{"compound": "Ag2MoI4O14", "space_group": "C2/c", "method": "HSE06, corrected for spin-orbit coupling", "calculated band gap E_g [eV]": 3.54}
{"compound": "monoclinic WK2O4", "space_group": "C2/m, No. 12", "method": "r2SCAN, corrected for spin-orbit coupling", "calculated band gap E_g [eV]": 5.24}
{"compound": "tetragonal SrO2", "space_group": "I4/mmm, No. 139", "method": "HSEsol", "calculated band gap E_g [eV]": 4.34}
{"compound": "tetragonal Tl6SI4", "space_group": "P4/mnc, No. 128", "method": "r²SCAN", "calculated band gap E_g [eV]": 1.98, "experiment": "band gap = 2.04 eV (direct)"}
{"compound": "Hg3Se2Br2", "space_group": "C2/m", "method": "HSE06", "calculated band gap E_g [eV]": 2.48, "experiment": "band gap = 2.22 eV (direct)"}
{"compound": "orthorhombic InI", "space_group": "Cmcm, No. 63", "system": "geometry optimized at the r²SCAN+rVV10 level", "method": "PBEsol-1/2", "calculated band gap E_g [eV]": 2.18}
{"compound": "potassium red bronze (Mo3KO9)", "method": "SCAN", "calculated band gap E_g [eV]": 0.74}
{"compound": "Si", "method": "HSE06+D3", "calculated band gap E_g [eV]": 1.09, "experiment": "band gap = 1.11 eV (298 K)"}
{"compound": "monoclinic NaSbS2", "system": "based on the r2SCAN crystal structure", "method": "G0W0@PBE", "calculated band gap E_g [eV]": 1.82, "experiment": "optical gap = 1.73 eV (at room temperature, by diffuse reflectance, on a powder)"}
{"compound": "orthorhombic KInTe2O6", "space_group": "Pnma, No. 62", "method": "HSE06, corrected for spin-orbit coupling", "calculated band gap E_g [eV]": 4.27}
{"compound": "RbPb2Cl5", "space_group": "P21/c", "method": "r2SCAN+rVV10, corrected for spin-orbit coupling", "calculated band gap E_g [eV]": 3.42, "experiment": "band gap = 4.83 eV (monoclinic)"}
{"compound": "cotunnite (PbCl2)", "space_group": "Pnma, No. 62", "system": "geometry optimized at the r²SCAN+rVV10 level", "method": "r2SCANh", "calculated band gap E_g [eV]": 4.90, "experiment": "band gap = 4.88 eV (orthorhombic, 298 K)"}
{"compound": "rhombohedral Cr2Ba3O8", "space_group": "R-3m, No. 166", "method": "PBE0", "calculated band gap E_g [eV]": 2.97}
{"compound": "tetragonal Ga5Ba4LiSe12", "space_group": "P-421c, No. 114", "system": "geometry optimized at the r²SCAN+rVV10 level", "method": "r2SCAN0", "calculated band gap E_g [eV]": 3.92}
{"compound": "orthorhombic InBiBa2Se5", "space_group": "Cmc21, No. 36", "system": "geometry optimized at the r²SCAN+rVV10 level", "method": "G0W0@r2SCAN", "calculated band gap E_g [eV]": 2.08, "experiment": "optical gap = 1.4 eV (powder, 298 K, diffuse reflectance)"}
{"compound": "triclinic Rb2In2Te6O16", "space_group": "P-1, No. 2", "system": "based on the r2SCAN crystal structure", "method": "G0W0@r2SCAN, plus r2SCAN's shift by spin-orbit coupling", "calculated band gap E_g [eV]": 5.13}